First-principles data

DFT-PBEsol predicts that FeNi₂ (No. 63) has a V/N of 11 Å³ per atom.
PET-OMat-S (machine-learned potential) predicts that In7N2P3As2 (Imm2) has a V/N of 24 Å³ per atom.
PET-MAD-S 1.6 (machine-learned potential) gives 2H delafossite CuGaO₂ (biaxial ε_∥ = +1.5%, (0001) plane) a V/N of 11 Å³ per atom. In the lab, unstrained CuGaO2 (R-3m) shows a volume of 11.32 Å³/atom (diffraction).
PET-MAD-S 1.6 (machine-learned potential) predicts that Zr₂Nb₆C₃N₅ (No. 156) (biaxial ε_∥ = -3%, (0001) plane) has a V/N of 11 Å³ per atom.